Calculated properties

tetragonal Cu1 Se1 (P4<sub>2</sub>/mmc); DFT (LDA); V/N 20 A^3/atom [observed: Cu1 Se1 (P63/mmc): volume = 19.31 Å³/atom (diffraction)]